Calculated properties

Crystal; Space group; System; Theory; Remark; Result; measured
S; No. 154; at p = 3 GPa; PBE+D3(BJ); -; mean electron effective mass 0.94 m_e; -
Pd5ZnSe; No. 123; -; DFT-PBEsol; -; volume 15.2 Å³/atom; -
HgInGaTe4; No. 82; -; DFT-PBE; -; "lattice constant a 6.415 Å; lattice constant c 12.21 Å; density 5.921 g/cm³; mean distance to the nearest neighbour 2.730 Å; shortest distance from Ga to its first shell of neighbours 2.676 Å; longest distance from Ga to its first shell of neighbours 2.676 Å"; -
thortveitite-type Mg2As2O7; No. 12; -; DFT-PBEsol; -; volume 11.9 Å³/atom; volume = 11.77 Å³/atom (diffraction)
Ag3Cu2NiSn2; No. 38; -1.5% isotropic strain within the (010) plane; PET-OMat-S (machine-learned potential); -; "energy relative to the unstrained cell 2.848 meV/atom; mean in-plane stress, positive in tension -1.752 GPa"; -
SrZnPF; P4/nmm; -; DFT-PBEsol; doubtful; hole mass (harmonic mean over directions) 0.421 m_e; -
MgCdTe2; No. 160; -3% biaxial strain in (0001), no Poisson relaxation; DFT-PBEsol; -; calculated band gap 1.43 eV; -
Ge2BiGaTe5; No. 156; -; DFT (LDA); -; volume 27.0 Å³/atom; -
GaAlNSb; No. 160; -; r2SCAN+rVV10; -; density of states within about 0.2 eV of the Fermi level 0.183 states/eV per atom; -
Li2H2SeO5; No. 4; uniaxially strained by -2.4% along [001]; HSE06@PBE; -; calculated band gap 6.25 eV; -
NiCo2B; No. 62; +2.25% isotropic strain within the (001) plane; optB88-vdW; -; net magnetic moment 0.59 μB/atom; -
NaAlH4; No. 88; -; DFT-PBE; -; volume 11.6 Å³/atom; volume = 11.92 Å³/atom (diffraction)
In3Ga4Sb7; No. 160; -; PET-OMAD-S (machine-learned potential); -; formation energy -0.08 eV/atom; -
Al4SbAs3; No. 156; -; DFT-PBEsol; -; formation energy -0.32 eV/atom; -
Heusler TmAu2In; No. 225; -; PET-OMat-S (machine-learned potential); -; formation energy -0.70 eV/atom; -
TiO2-II; Pbcn; -; GFN1-xTB (tight binding); -; calculated smallest direct gap 2.036 eV; TiO2 (anatase, I41/amd): smallest direct gap = 3.5 eV